Simulation summary

HSE06 predicts that YPaO4 (space group I41/amd) has a theoretical minimum direct band gap of 4.70 eV.
HSE06 gives cesium calcium chloride (Cs4CaCl6) (space group No. 167) a theoretical minimum direct band gap of 6.36 eV.
HSE06 predicts that Ga4Sb2SeSn (space group No. 82) has a theoretical minimum direct band gap of 0.42 eV, a theoretical band gap including spin-orbit coupling of 0.22 eV, a ρ_calc of 5.33 g cm⁻³ and an energy above the lowest-energy combination of other phases of 56 meV atom⁻¹.
HSE06 predicts that MgO10P2Rb2W (space group No. 1) has a theoretical minimum direct band gap of 4.70 eV.
HSE06 gives SrMg2P2 (space group P-3m1) a theoretical minimum direct band gap of 2.99 eV, a theoretical band gap including spin-orbit coupling of 2.09 eV, a ρ_calc of 2.85 g cm⁻³ and an energy above the lowest-energy combination of other phases of -97 meV atom⁻¹.
HSE06 gives AgCl4K3O16 (space group No. 6) (no spin) a theoretical minimum direct band gap of 5.81 eV and a ρ_calc of 2.79 g cm⁻³.
HSE06 gives mercury tin sulfide (HgSnS3) (space group No. 11) a theoretical minimum direct band gap of 1.21 eV and a theoretical band gap including spin-orbit coupling of 1.22 eV.
HSE06 predicts that calcium cobalt iridium oxide (Ca2CoIrO6) (space group No. 14) has a theoretical minimum direct band gap of 0.97 eV.
HSE06 predicts that GeO8Ti3 (space group No. 21) has a theoretical minimum direct band gap of 4.07 eV, a ρ_calc of 4.29 g cm⁻³ and an energy above the lowest-energy combination of other phases of 27 meV atom⁻¹.
HSE06 gives AgCuZnSnSe4 (space group I-4) a theoretical minimum direct band gap of 0.78 eV and a theoretical band gap including spin-orbit coupling of 0.70 eV. In the lab, AgCuZnSnSe4 (alloy, I-4) shows a band gap of 1.12 eV (film).
PBEsol predicts that yttrium scandium oxide (YSc3O6) (space group No. 206) has a theoretical minimum direct band gap of 3.69 eV.
HSE06 gives Sc3Al5O12 (space group Ia-3d) a theoretical minimum direct band gap of 5.87 eV.
HSE06 gives InGa2AlO6 (space group C2/c) a theoretical minimum direct band gap of 3.92 eV, a theoretical band gap including spin-orbit coupling of 3.88 eV, a ρ_calc of 5.69 g cm⁻³ and an energy above the lowest-energy combination of other phases of 39 meV atom⁻¹.
HSE06 gives rubidium copper tantalum telluride (Rb2CuTaTe4) (space group No. 70) a theoretical minimum direct band gap of 1.87 eV and a theoretical band gap including spin-orbit coupling of 1.50 eV.
HSE06 predicts that LiMgAs (space group F-43m) has a theoretical minimum direct band gap of 2.50 eV, a theoretical band gap including spin-orbit coupling of 1.84 eV, a ρ_calc of 3.01 g cm⁻³ and an energy above the lowest-energy combination of other phases of -85 meV atom⁻¹.
r2SCANh gives CaMg2N2 (space group P-3m1) a theoretical minimum direct band gap of 3.42 eV, a ρ_calc of 2.98 g cm⁻³ and an energy above the lowest-energy combination of other phases of -51 meV atom⁻¹. In experiments on it, the band gap is 3.2 eV (trigonal P-3m1, powder, 300 K, diffuse reflectance).
HSE06 predicts that B2CaMgO5 (space group No. 14) has a theoretical minimum direct band gap of 7.36 eV.
HSE06 predicts that yttrium scandium nitride (Y2ScN3) (space group No. 164) has a theoretical minimum direct band gap of 1.64 eV.
HSE06 predicts that brannerite-type ZnV2O6 (space group C2/m) has a theoretical minimum direct band gap of 3.72 eV. Experimentally, it has a smallest direct gap of 2.6 eV (powder, diffuse reflectance).
r2SCAN+U+rVV10 gives lead copper fluoride (PbCuF6) (space group No. 2) a theoretical minimum direct band gap of 1.97 eV.
HSE06 gives silver magnesium indium sulfide (AgMg2InS4) (space group No. 31) a theoretical minimum direct band gap of 2.88 eV.
HSE06 gives Rb2Te3 (space group Pnma) a theoretical minimum direct band gap of 1.63 eV.
r2SCAN0 gives zirconium tin oxide (ZrSnO4) (space group No. 13) a theoretical minimum direct band gap of 6.78 eV, a ρ_calc of 6.34 g cm⁻³ and an energy above the lowest-energy combination of other phases of 41 meV atom⁻¹.
HSE06 gives aluminum tin selenide (Al2SnSe) (space group No. 122) a theoretical minimum direct band gap of 1.63 eV.